## monoclinic In2AlAsSb2 (Pm), +1% biaxial strain in the (010) plane
DFT (PBE) results
unit-cell edge length a: 7.858 Å
lattice constant b: 4.450 Å
lattice parameter c: 11.12 Å
mass per unit volume: 4.913 g/cm3
average nearest-neighbor distance: 2.683 Å
minimum first-shell coordination distance d_min of Al: 2.602 Å

## Zn3P2 (Ia-3), at 20 GPa
DFT (r2SCAN) results
unit-cell edge length a: 10.70 Å
mass per unit volume: 5.594 g/cm3
average nearest-neighbor distance: 2.239 Å
minimum first-shell coordination distance d_min of Zn: 2.231 Å
maximum distance from Zn to its first-shell neighbors: 2.456 Å
volumetric change: -15.94 %
experiment: Zn3P2 (tetragonal D5_9 type, P42/nmc) at ambient pressure: density = 4.55 g/cm³

## hexagonal-diamond Ge (P63/mmc)
DFT (PBEsol) results
unit-cell edge length a: 3.999 Å
lattice parameter c: 6.593 Å
mass per unit volume: 5.282 g/cm3
average nearest-neighbor distance: 2.453 Å
minimum first-shell coordination distance d_min of Ge: 2.453 Å
maximum distance from Ge to its first-shell neighbors: 2.467 Å
experiment: Ge (P63/mmc): a = 3.986, c = 6.577 Å (nanostructure, synchrotron X-ray diffraction); Ge (α, Fd-3m): density = 5.32 g/cm³

## cubic V3Ga2C (P4132)
DFT (PBE) results
unit-cell edge length a: 6.652 Å

## rhombohedral Al4C2Ge (R3m), at 8 GPa
DFT (PBE) results
unit-cell edge length a: 3.162 Å
lattice parameter c: 32.93 Å
mass per unit volume: 3.575 g/cm3
average nearest-neighbor distance: 2.091 Å
minimum first-shell coordination distance d_min of Ge: 2.502 Å
maximum distance from Ge to its first-shell neighbors: 2.502 Å

## Ti3Co3GeSi2 (P-62m)
DFT (r2SCAN) results
unit-cell edge length a: 5.999 Å
lattice parameter c: 3.757 Å
mass per unit volume: 6.371 g/cm3
average nearest-neighbor distance: 2.403 Å

## cubic pyrochlore Pb2Nb2O7
DFT (PBE) results
unit-cell edge length a: 10.81 Å
mass per unit volume: 7.499 g/cm3
average nearest-neighbor distance: 2.104 Å
minimum first-shell coordination distance d_min of Nb: 2.015 Å
maximum distance from Nb to its first-shell neighbors: 2.015 Å
experiment: a = 10.508 Å (cubic pyrochlore)

## wurtzite ZnTe (P63mc)
DFT (PBEsol) results
unit-cell edge length a: 4.280 Å
lattice parameter c: 7.046 Å
mass per unit volume: 5.732 g/cm3
average nearest-neighbor distance: 2.627 Å
shortest interatomic distance involving Zn: 2.627 Å
experiment: a = 4.27, c = 6.99 Å (diffraction); ZnTe (cubic, F-43m): density = 5.72 g/cm³ (298 K)

## WReO6 (P4/mmm)
DFT (PBEsol) results
unit-cell edge length a: 3.787 Å
lattice parameter c: 7.577 Å
mass per unit volume: 7.122 g/cm3
average nearest-neighbor distance: 1.886 Å
minimum first-shell coordination distance d_min of W: 1.893 Å
maximum distance from W to its first-shell neighbors: 1.915 Å

## orthorhombic SnSi3 (Fmm2), +0.75% biaxial strain in the (010) plane
DFT (PBEsol) results
unit-cell edge length a: 4.052 Å
lattice constant b: 9.548 Å
lattice parameter c: 10.24 Å
mass per unit volume: 3.405 g/cm3
average nearest-neighbor distance: 2.422 Å
minimum first-shell coordination distance d_min of Sn: 2.559 Å

## orthorhombic HfTiGe2 (Pmma)
DFT (PBEsol) results
unit-cell edge length a: 7.578 Å
lattice constant b: 3.794 Å
lattice parameter c: 4.719 Å
mass per unit volume: 9.098 g/cm3
average nearest-neighbor distance: 2.683 Å
minimum first-shell coordination distance d_min of Hf: 2.683 Å

## trigonal Mo2SeS3 (P3m1)
rev-vdW-DF2 results
unit-cell edge length a: 3.200 Å
lattice parameter c: 12.49 Å
mass per unit volume: 5.502 g/cm3
average nearest-neighbor distance: 2.432 Å
minimum first-shell coordination distance d_min of Mo: 2.408 Å
maximum distance from Mo to its first-shell neighbors: 2.528 Å

## monoclinic Ti2N2O (Cc), -3.6% biaxial strain in the (001) plane
DFT (PBE) results
unit-cell edge length a: 8.462 Å
lattice constant b: 4.980 Å
lattice parameter c: 5.634 Å
mass per unit volume: 4.548 g/cm3
average nearest-neighbor distance: 1.864 Å
minimum first-shell coordination distance d_min of N: 1.836 Å

## NbAg7 (Im-3m)
DFT (PBE) results
unit-cell edge length a: 6.602 Å
mass per unit volume: 9.788 g/cm3
average nearest-neighbor distance: 2.859 Å

## tetragonal HfZr3O8 (I-42m), +2.25% biaxial strain in the (001) plane
DFT (PBE) results
unit-cell edge length a: 5.230 Å
lattice parameter c: 10.46 Å
mass per unit volume: 6.737 g/cm3
average nearest-neighbor distance: 2.096 Å
ε⊥ (normal to the (001) plane): -0.814 %

## rhombohedral OsAgS3 (R3c), -2% biaxial strain in the (0001) plane
DFT (PBE) results
unit-cell edge length a: 6.167 Å
lattice parameter c: 16.45 Å
mass per unit volume: 7.249 g/cm3
average nearest-neighbor distance: 2.334 Å
minimum first-shell coordination distance d_min of Ag: 2.493 Å
maximum distance from Ag to its first-shell neighbors: 2.574 Å

## monoclinic CoNiGeSi (P21), -1.5% biaxial strain in the (100) plane
DFT (PBE) results
unit-cell edge length a: 4.640 Å
lattice constant b: 4.520 Å
lattice parameter c: 4.516 Å
mass per unit volume: 7.658 g/cm3
average nearest-neighbor distance: 2.351 Å
minimum first-shell coordination distance d_min of Ge: 2.405 Å

## monoclinic GeSi5N8 (Pm), -1.6% biaxial strain in the (001) plane
DFT (PBE) results
unit-cell edge length a: 7.598 Å
lattice constant b: 2.909 Å
lattice parameter c: 7.779 Å
mass per unit volume: 3.596 g/cm3
average nearest-neighbor distance: 1.740 Å
minimum first-shell coordination distance d_min of N: 1.724 Å

## YLuSi2O7 (C2)
DFT (PBEsol) results
unit-cell edge length a: 6.798 Å
lattice constant b: 8.884 Å
lattice parameter c: 4.732 Å
mass per unit volume: 5.130 g/cm3
average nearest-neighbor distance: 1.740 Å
angle β between the conventional lattice vectors a and c: 101.9 degrees

## rhombohedral MgPbSSe (R3m)
DFT (PBEsol) results
unit-cell edge length a: 3.984 Å
lattice parameter c: 19.99 Å
mass per unit volume: 6.210 g/cm3
average nearest-neighbor distance: 2.760 Å

## trigonal InGa2N3 (P3m1)
DFT (PBEsol) results
unit-cell edge length a: 3.292 Å
lattice parameter c: 16.21 Å
mass per unit volume: 6.468 g/cm3
average nearest-neighbor distance: 1.971 Å
minimum first-shell coordination distance d_min of Ga: 1.924 Å
maximum distance from Ga to its first-shell neighbors: 1.996 Å

## trigonal MoWSe4 (P-3m1)
r2SCAN+D3(BJ) results
unit-cell edge length a: 3.301 Å
lattice parameter c: 26.07 Å
mass per unit volume: 8.041 g/cm3
average nearest-neighbor distance: 2.528 Å

## CsCl-type CsI
DFT (r2SCAN) results
unit-cell edge length a: 4.614 Å
mass per unit volume: 4.393 g/cm3
average nearest-neighbor distance: 3.996 Å
minimum first-shell coordination distance d_min of Cs: 3.996 Å
maximum distance from Cs to its first-shell neighbors: 3.996 Å
experiment: a = 4.57 Å (CsCl type, 298 K), density = 4.51 g/cm³ (cubic, 298 K)

## GaAl4Sb5 (R3m)
DFT (PBEsol) results
unit-cell edge length a: 4.344 Å
lattice parameter c: 53.16 Å
mass per unit volume: 4.509 g/cm3
average nearest-neighbor distance: 2.657 Å

## Mn5Si3-type Mo5Si3
DFT (r2SCAN) results
unit-cell edge length a: 7.271 Å
lattice parameter c: 5.043 Å
mass per unit volume: 8.113 g/cm3
average nearest-neighbor distance: 2.508 Å
minimum first-shell coordination distance d_min of Mo: 2.503 Å
maximum distance from Mo to its first-shell neighbors: 3.090 Å
experiment: a = 7.271, c = 4.992 Å (hexagonal, stabilized by carbon), density = 8.17 g/cm³ (hexagonal, stabilized by carbon)

## SiSn (Cm), +0.75% uniaxial strain along [010]
DFT (r2SCAN) results
unit-cell edge length a: 14.03 Å
lattice constant b: 4.240 Å
lattice parameter c: 6.002 Å
mass per unit volume: 4.518 g/cm3
average nearest-neighbor distance: 2.495 Å
minimum first-shell coordination distance d_min of Sn: 2.601 Å

## TaNb3C4 (Cmmm)
DFT (PBE) results
unit-cell edge length a: 6.336 Å
lattice constant b: 8.966 Å
lattice parameter c: 3.170 Å
mass per unit volume: 9.364 g/cm3
average nearest-neighbor distance: 2.236 Å

## rhombohedral VMo2TaC4 (R3m)
DFT (PBE) results
unit-cell edge length a: 3.089 Å
lattice parameter c: 29.95 Å
mass per unit volume: 9.495 g/cm3
average nearest-neighbor distance: 2.154 Å
minimum first-shell coordination distance d_min of C: 2.085 Å
maximum distance from C to its first-shell neighbors: 2.227 Å

## hexagonal TaWMoP3 (P-6m2)
DFT (PBEsol) results
unit-cell edge length a: 3.231 Å
lattice parameter c: 19.37 Å
mass per unit volume: 10.50 g/cm3
average nearest-neighbor distance: 2.457 Å

## tetragonal LiCuIn2Te4 (I-4)
DFT (PBEsol) results
unit-cell edge length a: 6.254 Å
lattice parameter c: 12.61 Å
mass per unit volume: 5.460 g/cm3
average nearest-neighbor distance: 2.638 Å
minimum first-shell coordination distance d_min of Te: 2.557 Å
maximum distance from Te to its first-shell neighbors: 2.813 Å

## KAg3Mn4F12 (Amm2)
PBE+U results
unit-cell edge length a: 8.376 Å
lattice constant b: 8.285 Å
lattice parameter c: 8.325 Å

## orthorhombic MgNi4O6 (Cmcm)
PBE+U results
unit-cell edge length a: 2.915 Å
lattice constant b: 9.745 Å
lattice parameter c: 14.71 Å